We ran hybrid DFT (HSE06) on AgCuZnSiS4 (space group Pc) and found that its cell volume per atom is 19.6 Å³ per atom. When lithium rhenium nitride (LiReN2) (space group #194) is calculated with DFT (r2SCAN), the cell volume per atom is 9.2 Å³ per atom. We ran DFT (r2SCAN) on CaLaTaO4F2 (space group #2) and found that its cell volume per atom is 13.8 Å³ per atom. We ran DFT (PBEsol) on Mo3OsPt2 intermetallic (space group #51) and found that its cell volume per atom is 14.8 Å³ per atom. We ran hybrid DFT (HSE06) on ThB2O5 (space group #31) and found that its cell volume per atom is 8.9 Å³ per atom. Experimentally, ThB2O5 (C2/c) has a volume of 12.59 Å³/atom (diffraction). We ran DFT (r2SCAN) on ZnBeTe2 (space group Pmn21) and found that its cell volume per atom is 25.6 Å³ per atom. We ran r2SCAN+rVV10 on potassium lanthanum telluride (KLa4Te5) (space group #166) and found that its cell volume per atom is 35.4 Å³ per atom. We ran DFT (r2SCAN) on CoTcSi14N32 (space group #2) and found that its cell volume per atom is 7.5 Å³ per atom. We ran DFT (r2SCAN) on Mg3Ni7B2C (space group Cm) (no spin) and found that its cell volume per atom is 11.2 Å³ per atom. When cesium nickel copper arsenide (CsNiCuAs2) (space group #129) is calculated with DFT (r2SCAN), the cell volume per atom is 23.5 Å³ per atom. We ran hybrid DFT (HSE06) on strontium hexagallate (SrGa12O19) (space group #194) and found that its cell volume per atom is 10.4 Å³ per atom. We ran DFT (r2SCAN) on mercury aluminum hafnium nitride (Hg2Al2Hf9N6) (space group #164) and found that its cell volume per atom is 14.8 Å³ per atom. When lanthanum scandium hafnium nitride (LaScHf2N4) (space group #166) is calculated with DFT (r2SCAN), the cell volume per atom is 12.9 Å³ per atom. We ran DFT (r2SCAN) on NaBaScWO6 (space group #216) and found that its cell volume per atom is 13.1 Å³ per atom. We ran DFT (r2SCAN) on LiZr2TaC2S2 (space group P63mc) (no spin) and found that its cell volume per atom is 14.4 Å³ per atom. We ran hybrid DFT (HSE06) on Zn7TlInGe7As16 (space group #1) and found that its cell volume per atom is 23.5 Å³ per atom.